Task: estimate the DSH result for InGa2P3 [Cmc21].
Answer: theoretical minimum vertical band gap 2.247 eV

Q: What does revPBE0 give for YAgOSe [P4/nmm]?
A: The theoretical minimum vertical band gap is 2.825 eV.

Task: estimate the r2SCAN+D3(BJ)-ATM result for Ca2In2S5 [P-3m1] (under biaxial strain of +0.8% in the (0001) plane).
Answer: theoretical minimum vertical band gap 1.076 eV

Q: What does HSE12 give for LiPbSb [P4/nmm]?
A: The theoretical minimum vertical band gap is 1.185 eV.

Task: estimate the optB88-vdW result for LaScO3 [Imma].
Answer: theoretical minimum vertical band gap 4.045 eV
Measurements on LaScO3 (Pnma) find a band gap of 6.0 eV (onset of optical conductivity).

Task: estimate the revTPSS result for MgHfN2 [I41/amd].
Answer: theoretical minimum vertical band gap 0.747 eV

Task: estimate the DD-RSH-CAM result for AgNa2LaI6 [R3] (in the unit cell of KNa2LaI6).
Answer: theoretical minimum vertical band gap 5.426 eV

Q: What does WC give for Li2SnO3 [Cmmm]?
A: The theoretical minimum vertical band gap is 2.741 eV.

Task: estimate the hybrid DFT (HSE06) result for BaSe3 [P4/mbm].
Answer: theoretical minimum vertical band gap 1.735 eV
In experiments on BaSe3 (P-421m), the smallest direct gap is 1.7 eV (powder, optical absorption edge).

Q: What does DFT-PBEsol give for Ga4NP2As [Pmm2] (in the unit cell of Al4NP2As)?
A: The theoretical minimum vertical band gap is 0.314 eV.

Q: What does hybrid DFT (HSE06) give for WO3 [Pbcn] (at 6 GPa)?
A: The theoretical minimum vertical band gap is 2.927 eV.
Experiment gives WO3 (P21/c) at ambient pressure a smallest direct gap of 3.5 eV (direct optical gap, photoelectrochemical).

Task: estimate the DFT (r2SCAN) result for InGa2AlAs4 [P3m1].
Answer: theoretical minimum vertical band gap 0.713 eV

Q: What does hybrid DFT (HSE06) give for YNaSe2 [P-3m1]?
A: The theoretical minimum vertical band gap is 3.561 eV.

Task: estimate the hybrid DFT (HSE06) result for LaFCl2 [C2/c] (in the unit cell of TbFCl2).
Answer: theoretical minimum vertical band gap 6.507 eV

Task: estimate the hybrid DFT (HSE06) result for Cd2HgSeTe2 [Cm] (shear strain of +2.25% between the [001] and [010] directions).
Answer: theoretical minimum vertical band gap 0.823 eV, energy relative to the unstrained structure 1.156 meV per atom and shear stress τ 0.496 GPa

Task: estimate the hybrid DFT (HSE06) result for Hg6SeSTe4 [C2].
Answer: theoretical minimum vertical band gap 1.544 eV